Simulation summary

[LDA] NiTa2Se6 [No. 12] (remark: doubtful: it includes the strain energy of another functional's geometry): E_form = -0.65 eV per atom
[r2SCAN+D3(BJ)] MgCdBe2Te4 [P3m1]: E_form = -0.52 eV per atom
[r2SCAN+D3(BJ)] NbMoN2 [No. 187]: E_form = -0.90 eV per atom
[r2SCAN-L] TiAg [Pm-3m]: E_form = 0.15 eV per atom; vs measured: TiAg (P4/nmm): formation enthalpy = -3.199 kJ/mol (powder, direct synthesis calorimetry)